Computed values

We ran PBEsol on N2 S1 Zr2 in Immm and found that its calculated energy gap is 1.6 eV. As measured, N2 S1 Zr2 (P63/mmc) has an optical gap of 2.9 eV (film, nanostructure, 99 nm, ellipsometry). We ran PBE0@PBE on Al5 C3 N1 in P6$_{3}$/mmc and found that its calculated energy gap is 3.1 eV. When Al5 C3 N1 (alloy, P63/mmc) is measured, the band gap is 2.2 eV. When galena (PbS) in Fm$\bar{3}$m is calculated with HSE06@PBE, the calculated energy gap is 0.6 eV. As measured, it has a band gap of 0.41 eV (bulk). We ran GW (G0W0@PBE) on Al2S3 in R3 and found that its calculated energy gap is 3.3 eV. In experiments on Al2S3 (α, P61), the band gap is 4.1 eV (300 K). We ran PBEsol on In1 S1 in C2/m and found that its calculated energy gap is 0.7 eV. In the lab, In1 S1 (orthorhombic, Pnnm) shows a band gap of 2.11 eV (single crystal, 10 K, optical absorption). We ran PBE on cubic Laves phase ZrW$_{2}$ (-3.6% biaxial strain parallel to (001), zero out-of-plane strain) and found that its calculated energy gap is 0.0 eV. Experimentally, unstrained ZrW2 (Fd-3m) has a band gap of 0 eV (a metal, no gap). When Ge1 O16 Si6 Sn1 in C2 (-2% (010) biaxial strain) is calculated with HSE06@PBE, the calculated energy gap is 5.9 eV. When Mg2 O6 Si1 Ti1 in R$\bar{3}$ (R$\bar{3}$ ordering, 100% unlike pairs) is calculated with r²SCAN, the calculated energy gap is 3.7 eV. When tetragonal SiS$_{2}$ in I$\bar{4}$2d (uniaxial [100] strain of -3%) is calculated with PBEsol, the calculated energy gap is 2.7 eV. When zinc-blende HgSe in F-43m (-2.4% biaxial strain in the (111) plane) is calculated with r2SCAN+rVV10, the calculated energy gap is 0.0 eV. When unstrained HgSe (F-43m) is measured, the band gap is 0.0 eV (zero-gap material). When bixbyite In2O3 in Ia-3 is calculated with HSE06@PBE, the calculated energy gap is 2.5 eV. When it is measured, the band gap is 2.8 eV (cubic, direct). When O5 Ta1 V1 in C2/m (+2% (001) biaxial strain) is calculated with AM05, the calculated energy gap is 1.5 eV. We ran GW (G0W0@PBE) on rock salt NaI and found that its calculated energy gap is 5.6 eV. In the lab, NaI (Fm-3m) shows a band gap of 5.9 eV (300 K, Tl-activated scintillator). When Ga2AlP3 in I-4m2 is calculated with PBE0@PBE, the calculated energy gap is 2.9 eV. When Ta2 Ti1 W3 in P2/m (-1.2% (100) biaxial strain) is calculated with PBE, the calculated energy gap is 0.0 eV. We ran PBE+D3 on Ge2 N4 Si1 in I$\bar{4}$2d (-2.4% (001) biaxial strain) and found that its calculated energy gap is 2.8 eV.